tolovkite (IrSbS) [P2_13] by HSE06 => volume 18.3 Å³/atom [measured: IrSbS (Pca21): volume = 18.23 Å³/atom (diffraction)]
WMnPt6 [P4/mmm] by r2SCAN => shear modulus 99 GPa, Young's modulus 263 GPa
triclinic GeV2O6 [P-1] by r²SCAN+U => density 4.83 g/cm³, energy above competing phases 62 meV/atom
hexagonal SnNi2Te2 [P6_3/mmc] by r²SCAN+rVV10 => bulk modulus 58 GPa
trigonal Bi3Te2Se [P-3m1], neutral vacant Se site by r²SCAN+rVV10 => change of the net moment by a vacancy 0.00 μB
orthorhombic indium fluoride (InF3) [Cmcm] by r2SCAN => density 3.98 g/cm³, energy above competing phases 12 meV/atom, cohesive energy 4.05 eV/atom [measured: InF3 (R-3c): cohesive energy = 4.31 eV per atom (heats of formation); InF3 (hexagonal, R-3c): density = 4.39 g/cm³ (298 K)]
LiBe4P3 [R-3m] by r2SCAN => magnetic moment 0.00 μB/atom
tetragonal Cu6ScSi2 [P4/mmm], (102) face by r2SCAN => surface energy 1.52 J/m2
monoclinic VNiO4 [C2/m], neutral vacant O site by r2SCAN => change of the net moment by a vacancy 2 μB
cubic ZnMg3S4 [P-43m] by py-sc-fermi, on r²SCAN's energies with HSE06's band edges => log10 of the free electrons per cm³ at 300 K 1.0, Fermi level at 300 K, below the conduction-band bottom 1.04 eV, log10 of the dissolved donor atoms per cm³ 16.8
trigonal Mg2BaP2 [P-3m1] by r2SCAN => magnetic moment 0.00 μB/atom
orthorhombic Sn2Zr [Fddd], (131) face by r2SCAN => surface energy 1.09 J/m2
tetragonal BeZn3S4 [I-42m], (102) face by r2SCAN => surface energy 0.57 J/m2
tetragonal NbMgLiO4 [P4_322] by r2SCAN => formation energy -2.84 eV/atom
rhombohedral Ti2AsTe2 [R-3m] by r²SCAN+D4 => bulk modulus 40 GPa
Ra4SrAu2O8 [I4/mmm] by r2SCAN => formation energy -1.95 eV/atom